At the HSE06+D3 level, SiH$_2$Br$_2$ (C2/c) (4 GPa) shows a theoretical E$_g$ (direct) of 5.901 eV.
At the PBEsol+D3(BJ) level, RbCaH$_3$ (Pm$\bar{3}$m) ((001) plane strained biaxially by +2.4%) (remark: doubtful) shows a harmonic mean of the directional hole effective masses of 1.238 m_e.
According to DFT (r2SCAN), BaSe$_2$Mo$_2$O$_{11}$ (Cmc2$_1$) ((010) plane strained biaxially by +0.75%) has a harmonic mean of the directional hole effective masses of 3.765 m_e.
According to DFT (PBEsol), rock-salt SrO (Fm$\bar{3}$m) has a formation energy of -2.83 eV per atom. Experimentally, it has a formation enthalpy of -590.4 kJ/mol (298 K).
At the PET-OMat-S (machine-learned potential) level, ScCo$_3$B$_2$ (P6/mmm) shows an average volume per atom of 10.2 Å^3/atom. In experiments on it, the volume is 10.27 Å³/atom (diffraction).
According to DFT (r2SCAN), Cs$_3$SO$_4$F (P$\bar{4}$3m) has a theoretical band-gap energy of 5.20 eV.
At the DFT (PBEsol) level, IrCo$_6$Pt (P$\bar{6}$m2) shows an electronic density of states near the Fermi level (within about 0.2 eV) of 1.056 states/eV per atom, a spin polarization near E$_F$ of -13.28 %, a maximum local spin moment of 1.629 μB, a magnetocrystalline anisotropy energy (MAE, easy axis positive) of 0.487 meV/atom, a magneto-crystalline anisotropy energy (MAE) per volume (positive values favour an easy axis) of 6.786 MJ/m³ and an orbital moment of the most magnetic element of 0.082 μB.
According to MACE-MPA-0 (machine-learned potential), Mg$_7$S$_5$SeTe (R3m) has a stiffness matrix element C44 of 41.36 GPa, a ν (Hill average) of 0.246, an aggregate compressional wave velocity V$_P$ of 6.034 km s⁻¹, a transverse wave speed c$_T$ in a polycrystalline solid of 3.503 km s⁻¹ and an elastic Debye temperature θ$_D$ of 431.5 K.
According to CHGNet 0.3.0 (machine-learned potential), BaCaCo$_2$O$_8$ (C2) has an average volume per atom of 13.7 Å^3/atom.
According to DFT (r2SCAN), Ni$_3$Au$_2$AgSn$_2$ (Amm2) has an average volume per atom of 16.0 Å^3/atom.
At the DFT (PBEsol) level, NbRu$_2$Al$_3$ (P4/mmm) shows a stiffness matrix element C33 of 263.5 GPa, a stiffness matrix element C44 of 125.8 GPa, a ν (Hill average) of 0.269, an aggregate compressional wave velocity V$_P$ of 6.689 km s⁻¹, a transverse wave speed c$_T$ in a polycrystalline solid of 3.760 km s⁻¹ and an elastic Debye temperature θ$_D$ of 513.8 K.
At the DFT (r2SCAN) level, Ge$_3$Si$_2$C (P3m1) (sheared by +3% between the [11$\bar{2}$0] and [0001] axes) shows an electronic density of states near the Fermi level (within about 0.2 eV) of 0.092 states/eV per atom, an E(ε) − E(0) of 3.110 meV/atom and a shear stress of 1.848 GPa.
According to DFT (r2SCAN), Pb$_4$MgS$_2$Se$_3$ (R$\bar{3}$m) has a B$_0$ of 57 GPa.
According to PET-OMat-S (machine-learned potential), Sc$_4$Zr$_2$Al$_2$SiC (I4/mmm) (-2.4% [100] uniaxial strain) has an E(ε) − E(0) of 4.464 meV/atom and a uniaxial stress (tension positive) of -2.870 GPa.
According to DFT (r2SCAN), NiSn$_2$Bi (P2$_1$/m) has an electronic density of states near the Fermi level (within about 0.2 eV) of 0.525 states/eV per atom.
According to DFT (PBEsol), Ba$_2$Sc$_2$O$_5$ (C2/m) has an average volume per atom of 16.2 Å^3/atom.
At the DFT (r2SCAN) level, SrTaNO$_2$ (Pmc2$_1$) (-2% [010] uniaxial strain) shows a theoretical band-gap energy of 1.52 eV. Measurements on unstrained SrTaNO2 (tetragonal perovskite, I4/mcm) find a band gap of 2.1 eV (powder, diffuse reflectance).
At the DFT (r2SCAN) level, In6S7 (P21/m) (-1.5% biaxial strain in the (010) plane) shows an average volume per atom of 23.0 Å^3/atom. As measured, unstrained In6S7 (P21/m) has a volume of 22.86 Å³/atom (diffraction).
According to DFT (PBEsol), V$_2$FeGaN (P4/mmm) (remark: doubtful: the cell is unstable against strain in DFT) has a Hill-averaged shear modulus G$_H$ of 98.38 GPa, a Hill Young's modulus E$_H$ of 257.4 GPa, a stiffness matrix element C11 of 425.3 GPa, a stiffness matrix element C12 of 130.8 GPa, a stiffness matrix element C13 of 127.8 GPa and a stiffness matrix element C33 of 388.5 GPa.
According to DFT (PBEsol), Pb3Zn2STe4 (R3m) (at 6 GPa) has an average volume per atom of 24.9 Å^3/atom.
According to DFT (PBEsol), Ti$_3$CoPd$_2$Ge$_3$ (Amm2) has a formation energy of -0.71 eV per atom.
According to hybrid DFT (HSE06), orthorhombic Cr$_2$B ((001) plane strained biaxially by +3.6%) has an electronic density of states near the Fermi level (within about 0.4 eV) of 0.498 states/eV per atom, an E(ε) − E(0) of 48.93 meV/atom and a direction-averaged in-plane stress σ$_{ip}$ (positive for tension) of 22.57 GPa.
At the rev-vdW-DF2 level, Ge$_2$MnTe$_4$ (R$\bar{3}$m) shows an average volume per atom of 27.0 Å^3/atom.
At the DFT (r2SCAN) level, LiLuF$_4$ (I4$_1$/a) (I41/a starting geometry) shows a theoretical E$_g$ (direct) of 7.988 eV. When it is measured, the band gap is 11.0 eV (scheelite).
According to DFT (PBEsol), CsFe$_2$P$_2$ (I4/mmm) has a mass per unit volume of 5.171 g/cm³, a mean nearest-neighbour distance of 2.448 Å, a cell length a of 3.763 Å, a c of 13.90 Å and a ⟨d⟩ from the P site to its 4 NNs of 2.163 Å.
According to DFT (PBEsol), Sn$_6$Ge$_3$Si$_5$ (R3m) has a formation energy of 0.12 eV per atom.
At the DFT (PBEsol) level, In$_4$NAsBi$_2$ (P3m1) shows a formation energy of 0.24 eV per atom.
At the DFT (LDA) level, CuIn2Bi (R3m) (+2.4% biaxial strain in the (0001) plane, other dimensions held) shows an electronic density of states near the Fermi level (within about 0.2 eV) of 0.450 states/eV per atom and a Fermi velocity averaged over the Fermi surface of 8.803 10⁵ m/s.
At the DFT (PBEsol) level, FeNi$_3$Ag (Cmcm) shows a mass per unit volume of 9.527 g/cm³, a mean nearest-neighbour distance of 2.502 Å, a cell length a of 3.694 Å, a b of 17.49 Å, a c of 3.667 Å and a ⟨d⟩ from the Ni site to its 12 NNs of 2.549 Å.
According to DFT (r2SCAN), Sr$_3$Ag$_4$Si$_2$ (C2/m) has an average volume per atom of 25.8 Å^3/atom.
According to DFT (r2SCAN), In$_2$B$_2$Al$_3$Sb$_7$ (R3m) has an average volume per atom of 27.9 Å^3/atom.
At the DFT (PBEsol) level, DyCoGa5 (P4/mmm) shows an average volume per atom of 16.5 Å^3/atom.